According to r²SCAN, Zn<sub>4</sub>CdS<sub>3</sub>Te<sub>2</sub> in No. 160 (-1.5% biaxial strain in the (11-20) plane) has a mean atomic volume of 23.8 A^3/atom.
According to TASK, TiCu<sub>3</sub>NaS<sub>4</sub> in No. 215 has an effective mass of electrons of 1.83 m_0.
At the TASK level, GaAsO<sub>4</sub> in No. 82 shows an effective mass of electrons of 0.62 m_0.
According to rVV10, GeS<sub>2</sub> in No. 72 (on the lattice of SiS2) has a lowest optical phonon frequency at Γ (imaginary shown as negative) of 81.28 cm-1.
At the GGA-PBEsol level, Ni<sub>4</sub>Ir in No. 87 shows an elastic modulus C<sub>13</sub> of 206.3 GPa, an elastic modulus C<sub>33</sub> of 334.3 GPa, an elastic modulus C<sub>44</sub> of 155.5 GPa, a largest local spin magnetic moment μ<sub>spin</sub> of 0.277 μB, a polycrystalline Poisson's ratio ν (Hill average) of 0.307 and a longitudinal wave speed c<sub>L</sub> in a polycrystal of 5.619 km/s.
According to r²SCAN, WGaCN in No. 156 (on the lattice of AlWCN) has a mean density of states in a window of roughly ±0.2 eV centred on E<sub>F</sub> of 0.222 states/eV per atom, an average Fermi velocity of 4.737 10⁵ m/s, a Drude plasma energy ħω_p averaged over directions of 3.456 eV, an intraband plasma frequency ω<sub>p</sub> (E ∥ ab) of 3.331 eV, a ħω_p,c of 3.694 eV and a ρ<sub>0λ</sub> averaged over transport directions of 21.67 10⁻¹⁶ Ω m².
At the HSE06 level, InBiPb<sub>2</sub>S<sub>5</sub> in No. 36 shows a calculated band gap of 2.06 eV.
At the GGA-PBEsol level, Pd<sub>7</sub>Ni<sub>2</sub> in No. 69 (remark: doubtful: two programs disagree under PBEsol) shows a mean density of states in a window of roughly ±0.4 eV centred on E<sub>F</sub> of 1.484 states/eV per atom and a largest local spin magnetic moment μ<sub>spin</sub> of 0.933 μB.
At the HSE06 level, KNa2H3 in Immm shows a calculated minimum vertical band gap of 4.069 eV.
According to HSE06, Pd<sub>4</sub>RuCo<sub>3</sub>Si<sub>4</sub> in No. 121 (remark: doubtful: the cell and its end members may not have kept one structure) has an E<sub>mix</sub> (ref. CoPdSi and RuPdSi, both P4/nmm) of -118.5 meV atom⁻¹.
According to r²SCAN, SnMgCa in No. 129 has a unit cell dimension a of 4.625 Å, a unit cell dimension c of 7.705 Å, a density ρ of 3.689 g/cm³ and a mean nearest-neighbor separation of 3.053 Å.
According to r²SCAN, Be<sub>3</sub>Hg<sub>4</sub>Se<sub>2</sub>Te<sub>5</sub> in No. 160 has a lowest optical phonon frequency at Γ (imaginary shown as negative) of 12.12 cm-1.
According to GGA-PBEsol, wurtzite InAs in No. 186 (-3% biaxial strain in the (0001) plane) (remark: without LO-TO splitting) has a maximum zone-center phonon frequency (no LO-TO splitting) of 223 cm-1. In experiments on InAs (P63mc), the highest zone-centre phonon is 217.2 cm⁻¹ (nanostructure, 78 K, Raman scattering).
At the r2SCAN+rVV10 level, V<sub>2</sub>Nb in No. 227 shows a mean density of states in a window of roughly ±0.2 eV centred on E<sub>F</sub> of 1.502 states/eV per atom.
According to GGA-PBEsol, PbSnGe<sub>3</sub>Si<sub>3</sub> in No. 6 (-0.8% biaxial strain in the (001) plane) has a unit cell dimension a of 7.112 Å, a length of lattice vector b of 4.102 Å, a unit cell dimension c of 7.190 Å, a density ρ of 5.284 g/cm³, a mean nearest-neighbor separation of 2.476 Å and a distance from germanium to the closest atom in its first coordination shell of 2.417 Å.
At the HSE06 level, Au<sub>2</sub>ScSi<sub>2</sub> in No. 139 shows a lowest optical phonon frequency at Γ (imaginary shown as negative) of 33.30 cm-1.